First-principles data

We ran HSE06 on a (11-20)-oriented magnesium germanium nitride surface in P3m1 (9.6 Å film) and found that its calculated E_g is 2.0 eV. Measurements on MgGeN2 (Pna21) find a band gap of 4.28 eV (film, optical transmittance).

When ordered Mg0.5Zn0.5O in P-6m2 is calculated with PBEsol, the calculated E_g is 1.2 eV. Experimentally, Mg0.5Zn0.5O (alloy) has a band gap of 4.5 eV (film).

When Sc2AlIn3N6 in P2/m is calculated with PBEsol, the calculated E_g is 1.0 eV.

When Sc2Ti2O7 in C2/m is calculated with HSE03, the calculated E_g is 5.1 eV.

When a (11-20)-oriented titanium surface in P6/mmm (11.4 Å film) is calculated with PBEsol, the calculated E_g is 0.0 eV. As measured, bulk Ti (hexagonal) has a band gap of 0 eV (a metal, no gap).

We ran PBE on ordered Ta0.5Nb0.5C in C2 and found that its calculated E_g is 0.0 eV.

We ran HSE06 on a 2D sheet of dibismuth tritelluride in R-3m (3 layers) and found that its calculated E_g is 0.8 eV. In experiments on Bi2Te3 (rhombohedral tetradymite, R-3m), the band gap is 0.14 eV (film, 10 layers, 300 K, ARPES).

We ran PBEsol on Hf2ReZn in Fm-3m and found that its calculated E_g is 0.0 eV.

We ran r2SCAN+rVV10 on a sheet of 3R-MoSe2 in R3m (2 layers) and found that its calculated E_g is 1.2 eV. As measured, MoSe2 (3-layer polytype, R3m) has an optical gap of 1.4 eV (nanostructure, 2 layers, 4 K, photoluminescence).

When tin(IV) oxide in P6422 is calculated with r2SCAN, the calculated E_g is 2.6 eV. In experiments on SnO2 (tetragonal), the band gap is 3.6 eV (bulk value).

We ran HSE06@PBE on In2Al3GaN6 in Cm and found that its calculated E_g is 2.7 eV.

We ran PBEsol on GaAlO3 in R-3 and found that its calculated E_g is 4.0 eV. Measurements on GaAlO3 (alloy, R-3c) find a band gap of 6.45 eV (film, XPS energy-loss onset).

We ran PBE+D4 on the (110) surface of KI in Pm-3m (15.4 Å film) and found that its calculated E_g is 3.0 eV. As measured, bulk KI (rocksalt, Fm-3m) has a band gap of 6.0 eV.

We ran PBE on a (001) film of IrO2 (about 10 Å thick, with Sn for the outermost Ir) and found that its calculated E_g is 0.0 eV.

When a 2D sheet of ordered W0.5Mo0.5Se2 in Pmma (2 layers) is calculated with r2SCAN, the calculated E_g is 1.3 eV. Experiment gives W0.5Mo0.5Se2 (monolayer, P63/mmc) an optical gap of 1.57 eV (monolayer, 300 K, photoluminescence).

When a (100)-oriented ordered Hf0.5Zr0.5O2 surface in Pmmn (3.5 Å film) is calculated with PBE0@PBE, the calculated E_g is 6.2 eV.

When a (100)-oriented Al3N2As surface in Imm2 (4.9 Å film) is calculated with PBEsol, the calculated E_g is 0.9 eV.

When a (0001)-oriented Hf3Sb surface in P63/mmc (5.1 Å film) is calculated with PBE, the calculated E_g is 0.0 eV.

We ran PBE+D3(BJ) on a (110)-oriented antifluorite dimagnesium stannide surface (14.3 Å film) and found that its calculated E_g is 0.0 eV. Measurements on bulk Mg2Sn (antifluorite, Fm-3m) find a band gap of 0.33 eV (0 K).

We ran PBE+D3(BJ) on SiV2MoO10 in P-4 and found that its calculated E_g is 1.7 eV.

We ran rev-vdW-DF2 on a 2D sheet of Pt3S2Se4 and found that its calculated E_g is 1.4 eV.

When the (111) surface of L12 PdAu3 in Pm-3m (9.3 Å film) is calculated with PBE, the calculated E_g is 0.0 eV.

We ran optB86b-vdW+U on a 2D sheet of SnCuO2 in P4mm (2 layers) and found that its calculated E_g is 0.0 eV.

When SiGeCO6 in P2 is calculated with HSE06@PBE, the calculated E_g is 6.2 eV.

When thallium gallium ditelluride in I4/mcm is calculated with HSE06@PBE, the calculated E_g is 0.5 eV. Measurements on it find a band gap of 1.2 eV (indirect).

When the (110) surface of TaAl in P4/mmm (6.0 Å film) is calculated with PBE, the calculated E_g is 0.0 eV. Experimentally, bulk TaAl (phase not stated) has a band gap of 0 eV (metallic, no gap).

We ran LDA+SOC on a 2D sheet of ordered AlTe0.5Se0.5 in R3m (3 layers) and found that its calculated E_g is 0.8 eV.

When Ir2RhCo9 in P-62m is calculated with revPBE, the calculated E_g is 0.0 eV.

When Mg2ZnSiO5 in Cmme is calculated with r2SCAN, the calculated E_g is 3.0 eV.

We ran LDA on a (100)-oriented ordered Sn0.25Si0.25Ge0.5 surface in C2/m (20.5 Å film, hydrogen-capped) and found that its calculated E_g is 0.0 eV.

We ran HSE06@PBE on ordered W0.5Mo0.5STe in Cm and found that its calculated E_g is 1.1 eV.

We ran GLLB-SC on a sheet of alpha-TiNBr in Pmmn (1 layer) and found that its calculated E_g is 1.7 eV.